{"compound": "ScAlO3 perovskite", "space_group": "Pnma", "method": "MACE-MPA-0 (machine-learned potential)", "V/N [A^3/atom]": 9.5, "expt.": "volume 9.30 Å³/atom (283 K, diffraction)"}